compound, space group, system, functional, remark, maximum zone-center phonon frequency (no LO-TO splitting) [cm-1], experiment
beta-tridymite silica, #194, under uniaxial strain of -0.8% in the [0001] direction, RPBE, without LO-TO splitting, 1213, unstrained SiO2 (P42/mnm): highest zone-centre phonon = 966.2 cm⁻¹ (Raman)